First-principles data

crystal; symmetry; case; functional; remark; result; experiment
LuVRh2SbAs; P-4m2; -; r2SCAN; -; "density 9.26 g/cm^3; decomposition energy (negative if stable) 72 meV/atom; atomisation energy per atom 5.03 eV atom⁻¹"; -
BaAu2O2; I41/amd; -; r2SCAN; -; "density 9.76 g/cm^3; decomposition energy (negative if stable) 73 meV/atom; atomisation energy per atom 4.16 eV atom⁻¹"; -
1T-PdS2; P-3m1, No. 164; -; optB86b-vdW; -; E_f -0.26 eV atom⁻¹; PdS2 (Pbca): formation enthalpy -81 kJ/mol (298 K, thermochemical tables)
(102)-oriented chalcopyrite LiInTe2 surface; -; -; r2SCAN; -; E_surf 0.36 J/m2; -
KAcS2; R-3m, No. 166; -; r2SCAN+rVV10; -; computed E_g 3.18 eV; -
Mn2Ge; P63/mmc, No. 194; -; r2SCAN; -; E_f -0.15 eV atom⁻¹; -
Tl2ReTcS4; R-3; -; a learned potential, on a structure that the potential relaxed and DFT didn't; -; "V_MLIP (MLIP-relaxed geometry, not DFT-relaxed) 22.44 A^3/atom; MLFF formation energy E_form of the MLFF-optimised structure without DFT re-optimisation -0.520 eV atom⁻¹; energy relative to competing phases from a machine-learning potential, on a geometry optimized with the potential but not with DFT 9 meV/atom"; -
(001)-oriented NiP2 surface; Pbca, No. 61; spin polarization neglected; r2SCAN; -; E_surf 1.11 J/m2; -
Mg2Sc3N4; R-3m; spin-orbit: if heavy; r2SCAN; -; "ρ_ph(300 K) along the best-conducting direction (r2SCAN, SOC-corrected where applicable) 32.57 uOhm cm; resistivity anisotropy ρ_max/ρ_min (r2SCAN, with any spin-orbit correction) 33.85; resistivity due to phonon scattering at 77 K, calculated with Ziman's formula 2.67 uOhm cm; relative increase in electron-phonon resistivity with temperature at room temperature in r²SCAN (spin-orbit correction included, if any) 0.437 % per K; r2SCAN Drude scattering time τ of electrons at room temperature, including any SOC correction 21.3 fs; Drude plasma frequency from r2SCAN, SOC-corrected where applicable 2.18 eV"; -
BaPbHf2(BO3)4; P-1, No. 2; -; r2SCAN; -; E_f -2.96 eV atom⁻¹; -
ZrRu3C; Pm-3m, No. 221; -; r2SCAN; -; "density 9.99 g/cm^3; decomposition energy (negative if stable) 30 meV/atom; atomisation energy per atom 6.81 eV atom⁻¹; density of states at the Fermi level 0.27 per eV per atom"; -
Nb2O3F3; C2/c, No. 15; -; r2SCAN+rVV10; -; intraband plasma frequency maximised over crystal directions 3.52 eV; -
CsK2Fe8Te8; Immm, No. 71; -; r2SCAN; -; average volume per atom 28.9 A^3/atom; -
TaCuSi; P-62m, No. 189; -; r2SCAN; -; computed E_g 0.00 eV; -
Ta2V4O9; P-3c1; -; r2SCAN+U with independent particles and r2SCAN+U's gap, where absorption reaches 1 per μm; by direct transitions alone, 0.10 eV above the indirect gap; absorption onset (α = 1 μm⁻¹) 1.50 eV; -
Li3Al; Pm-3m; (221) surface; r2SCAN; -; vacuum work function 2.99 eV; -
kesterite Cu2ZnGeS4; I-4, No. 82; -; Boltzmann equation in r2SCAN; -; "relative coherence contribution to the lattice thermal conductivity at room temperature (BTE, r2SCAN) 2.00 %; highest-to-lowest directional ratio of lattice thermal conductivity κ_l at room temperature obtained by solving the BTE with r2SCAN force constants 1.00; r2SCAN BTE phonon thermal conductivity κ_ph in the direction of poorest heat conduction at room temperature 8.21 W m-1 K-1; average phonon linewidth-to-frequency ratio at room temperature from the Boltzmann transport equation with r2SCAN 2.90 %; directionally averaged lattice contribution to the thermal conductivity at room temperature (DFT, r2SCAN) 8.2 W m-1 K-1"; -
Nb2VO4; Pnnm, No. 58; -; r2SCAN+U; -; average volume per atom 11.5 A^3/atom; -
Rb2CdGeTe4; I-42m, No. 121; temperature: 300; r2SCAN+rVV10; -; κ_L,c(300 K) from DFT (r2SCAN) + phonon BTE 1.37 W m-1 K-1; -
Sn2WS2; P-6m2, No. 187; -; r2SCAN; -; "current spin polarisation (positive for majority spin) 0.00 %; smallest principal value of the plasma frequency tensor 1.37 eV; intraband plasma frequency maximised over crystal directions 8.13 eV; ρλ 14.5 10⁻¹⁶ Ω m²; product of bulk resistivity and mean free path along the most favourable axis 10.0 10⁻¹⁶ Ω m²; ρλ figure of merit along the least favorable axis 163.5 10⁻¹⁶ Ω m²"; -
Ni5Ge3; Cm; -; r2SCAN; -; "density 8.64 g/cm^3; decomposition energy (negative if stable) 36 meV/atom; atomisation energy per atom 4.60 eV atom⁻¹; density of states at the Fermi level 0.52 per eV per atom"; -
MgTe2; Pnnm, No. 58; -; r2SCAN+rVV10; -; "density 5.15 g/cm^3; decomposition energy (negative if stable) 45 meV/atom; atomisation energy per atom 2.94 eV atom⁻¹"; -
NaPbMgInSe4; Imma; (001) surface; r2SCAN; -; E_surf 0.36 J/m2; -
HfCu; P4/nmm; (101) surface; r2SCAN; -; E_surf 2.16 J/m2; -